Relaxed structures from a DFT study of BAs (F-43m) with Sn on 1.56% of the B sites (5.7×10²⁰ cm⁻³); periodic array of neutral dopants, at the undoped r2SCAN lattice

They can include metastable forms, forms that only their symmetry keeps from distorting, and reference structures, such as a clean host or a free molecule. Many lattices were held, and may come from another functional.

A doped cell (64 As, 63 B and 1 Sn atoms), relaxed in r2SCAN on the undoped crystal's lattice:
128
Lattice="0 9.5689 9.5689 9.5689 0 9.5689 9.5689 9.5689 0" pbc="T T T"
Sn 0 0 0
As 3.619 3.619 1.196
As 5.949 5.949 1.196
As 1.4 1.4 1.4
As 8.169 8.169 1.4
As 3.619 1.196 3.619
As 1.196 3.619 3.619
As 5.981 3.588 3.588
As 8.373 5.949 3.619
As 3.588 5.981 3.588
As 5.949 8.373 3.619
As 10.764 8.374 3.599
As 8.374 10.764 3.599
B 4.784 4.784 4.784
B 7.177 7.177 4.791
B 11.963 7.175 4.787
B 9.569 9.569 4.793
B 7.175 11.963 4.787
B 11.961 11.961 4.791
As 5.949 1.196 5.949
As 8.373 3.619 5.949
As 1.196 5.949 5.949
As 3.619 8.373 5.949
As 3.588 3.588 5.981
As 5.981 5.981 5.981
As 10.766 5.982 5.982
As 8.372 8.372 5.985
As 13.156 8.372 5.982
As 5.982 10.766 5.982
As 10.765 10.765 5.985
As 8.372 13.156 5.982
B 7.177 4.791 7.177
B 11.963 4.787 7.175
B 4.791 7.177 7.177
B 9.57 7.177 7.177
B 14.351 7.175 7.175
B 7.177 9.57 7.177
B 11.96 9.568 7.177
B 4.787 11.963 7.175
B 9.568 11.96 7.177
B 14.347 11.961 7.177
B 11.961 14.347 7.177
B 7.175 14.351 7.175
As 8.169 1.4 8.169
As 1.4 8.169 8.169
As 5.949 3.619 8.373
As 10.764 3.599 8.374
As 3.619 5.949 8.373
As 8.372 5.985 8.372
As 13.156 5.982 8.372
As 5.985 8.372 8.372
As 10.765 8.373 8.373
As 15.539 8.374 8.374
As 3.599 10.764 8.374
As 8.373 10.765 8.373
As 13.153 10.765 8.372
As 5.982 13.156 8.372
As 10.765 13.153 8.372
As 8.374 15.539 8.374
B 9.569 4.793 9.569
B 7.177 7.177 9.57
B 11.96 7.177 9.568
B 4.793 9.569 9.569
B 9.569 9.569 9.569
B 14.345 9.569 9.569
B 7.177 11.96 9.568
B 11.96 11.96 9.57
B 16.688 12.018 9.573
B 9.569 14.345 9.569
B 14.353 14.353 9.576
B 12.018 16.688 9.573
As 8.374 3.599 10.764
As 5.982 5.982 10.766
As 10.765 5.985 10.765
As 3.599 8.374 10.764
As 8.373 8.373 10.765
As 13.153 8.372 10.765
As 5.985 10.765 10.765
As 10.765 10.765 10.765
As 15.539 10.764 10.764
As 8.372 13.153 10.765
As 13.156 13.156 10.766
As 10.764 15.539 10.764
B 7.175 4.787 11.963
B 11.961 4.791 11.961
B 4.787 7.175 11.963
B 9.568 7.177 11.96
B 14.347 7.177 11.961
B 7.177 9.568 11.96
B 11.96 9.57 11.96
B 16.688 9.573 12.018
B 4.791 11.961 11.961
B 9.57 11.96 11.96
B 14.351 11.963 11.963
B 19.134 12.018 12.018
B 7.177 14.347 11.961
B 11.963 14.351 11.963
B 9.573 16.688 12.018
B 12.018 19.134 12.018
As 8.372 5.982 13.156
As 5.982 8.372 13.156
As 10.765 8.372 13.153
As 8.372 10.765 13.153
As 13.156 10.766 13.156
As 10.766 13.156 13.156
As 15.549 13.157 13.157
As 13.157 15.549 13.157
B 11.961 7.177 14.347
B 9.569 9.569 14.345
B 7.177 11.961 14.347
B 7.175 7.175 14.351
B 14.353 9.576 14.353
B 11.963 11.963 14.351
B 9.576 14.353 14.353
B 14.353 14.353 14.353
B 19.131 14.353 14.353
B 14.353 19.131 14.353
As 8.374 8.374 15.539
As 10.764 10.764 15.539
As 13.157 13.157 15.549
As 15.549 15.549 15.549
B 12.018 9.573 16.688
B 9.573 12.018 16.688
B 19.134 16.688 16.688
B 16.688 19.134 16.688
B 12.018 12.018 19.134
B 14.353 14.353 19.131
B 16.688 16.688 19.134
